Calculated properties

We ran HSE06@PBE on ordered Sn0.25Ge0.75Se0.75Te0.25 in #6 (strained +3.6% in shear between [100] and [010]) and found that its calculated lowest direct bandgap is 0.903 eV.

We ran GW (G0W0 from PBEsol) on lithium arsenide in #225 and found that its calculated lowest direct bandgap is 3.281 eV.

When barium aluminum zirconium oxide (BaAl2ZrO6) in #155 is calculated with HSE06@PBE, the calculated lowest direct bandgap is 5.021 eV.

Experimentally, CdZnSe2 (alloy, F-43m) has a band gap of 2.1 eV (experimental value quoted from Adachi's 2009 compilation). We ran DFT-HSE06 on CdZnSe2 in P3m1 and found that its calculated lowest direct bandgap is 1.791 eV.

We ran HSE06@PBE on GaBP2 in #160 (+2% biaxial strain parallel to (0001)) and found that its calculated lowest direct bandgap is 1.791 eV.

When Mg0.5Zn0.5O (alloy, P63mc) is measured, the band gap is 4.5 eV (film). We ran PBE+D3(BJ) on ordered Mg0.5Zn0.5O in #166 and found that its calculated lowest direct bandgap is 2.748 eV.

We ran DFT-PBE on Cs3KRb2Cl3Br3 in Cmm2 and found that its calculated lowest direct bandgap is 4.311 eV.

We ran HSE06@PBE on ZnSn2GeO4 in #8 and found that its calculated lowest direct bandgap is 1.963 eV.

We ran DFT-PBEsol on indium aluminum oxide (InAlO3) in #12 and found that its calculated lowest direct bandgap is 2.167 eV.

We ran HSE06@PBE on In4Ga2P5As in #6 (+1% biaxial strain parallel to (100)) and found that its calculated lowest direct bandgap is 0.972 eV.

We ran DFT-r2SCAN on cesium niobate in #99 and found that its calculated lowest direct bandgap is 3.005 eV.

We ran GW (G0W0 from PBE) on cubic perovskite calcium stannate in #221 (at p = 1.5 GPa) and found that its calculated lowest direct bandgap is 4.619 eV.

In experiments on BiFeO3 (rhombohedrally distorted perovskite, R3c) at ambient pressure, the ordered moment is 4.11 μB (single crystal, for Fe). When R-phase bismuth ferrite (at p = 7.5 GPa) is calculated with DFT-HSE06, the calculated lowest direct bandgap is 3.423 eV and the maximum site-projected spin moment is 3.880 Bohr magnetons.

We ran DFT-HSE06 on Hg2ZnS3 in P3m1 (on the lattice of Cd2ZnS3) and found that its calculated lowest direct bandgap is 1.005 eV.

We ran HSE06@PBE on Zr3GeO8 in #47 (uniaxial strain ∥ [010]: +2%) and found that its calculated lowest direct bandgap is 3.027 eV.

We ran PBE0@PBE on aluminum arsenate in #152 (+3% biaxial strain parallel to (0001)) and found that its calculated lowest direct bandgap is 6.762 eV.

We ran DFT-r2SCAN on Cs3Bi in Fm-3m and found that its calculated lowest direct bandgap is 1.185 eV.

When Sr2SnS4 in Ama2 (-1.2% biaxial strain in the (010) plane) is calculated with HSE06@PBE, the calculated lowest direct bandgap is 3.615 eV.

When tetragonal perovskite lead titanate (+0.75% biaxial strain parallel to (100)) is calculated with GW (G0W0 from PBE), the calculated lowest direct bandgap is 3.914 eV.

In the lab, unstrained SnO2 (rutile, P42/mnm) shows a band gap of 3.62 eV (298 K). We ran LDA (VWN) on tin dioxide in #186 (+4.5% biaxial strain parallel to (0001)) and found that its calculated lowest direct bandgap is 0.442 eV.

When a sheet of GeS (-1.2% biaxial strain in its plane) is calculated with PBE0@PBE, the calculated lowest direct bandgap is 3.067 eV.

When ordered LiZn0.25Cd0.75As in #215 is calculated with DFT-r2SCAN, the calculated lowest direct bandgap is 0.467 eV.

We ran DFT-PBEsol on Al3SbAs2 in P3m1 and found that its calculated lowest direct bandgap is 0.647 eV.

We ran DFT-HSE06 on Al3P2Sb in P3m1 and found that its calculated lowest direct bandgap is 1.378 eV.

When ordered InTe0.125S0.125Se0.75 in #160 (-3% biaxial strain in (0001), no Poisson relaxation) is calculated with HSE06@PBE, the calculated lowest direct bandgap is 1.365 eV.

We ran PBE+D3(BJ) on ordered Ga0.5Al0.5N in #156 (+3% biaxial strain in (0001), no Poisson relaxation) and found that its calculated lowest direct bandgap is 2.133 eV.

Experimentally, Zr0.5Ti0.5O2 (alloy, Pbcn) has a band gap of 3.65 eV (diffuse reflectance at room temperature). We ran DFT-HSE06 on ordered Zr0.5Ti0.5O2 in #119 and found that its calculated lowest direct bandgap is 3.998 eV.

When GeSi2N4 in #9 (-1% biaxial strain parallel to (001)) is calculated with PBE+D3, the calculated lowest direct bandgap is 3.518 eV.

When BN (hexagonal (h-BN), P63/mmc) is measured, the smallest direct gap is 6.4 eV (film, 300 K, photocurrent spectroscopy). When BN in P-6m2 (+1.5% uniaxial strain along [11-20]) is calculated with DFT (LDA), the calculated lowest direct bandgap is 4.272 eV.

When ScSbSeTe2 in #8 is calculated with DFT-HSE06, the calculated lowest direct bandgap is 0.784 eV.

We ran HSE06@PBE on ordered Al1.5In0.5O3 in #146 and found that its calculated lowest direct bandgap is 5.255 eV.

Experimentally, AlGa2N3 (alloy, P63mc) has a band gap of 4.09 eV (film, photoluminescence peak). We ran PBE0@PBE on aluminum gallium nitride (AlGa2N3) in #156 and found that its calculated lowest direct bandgap is 4.501 eV.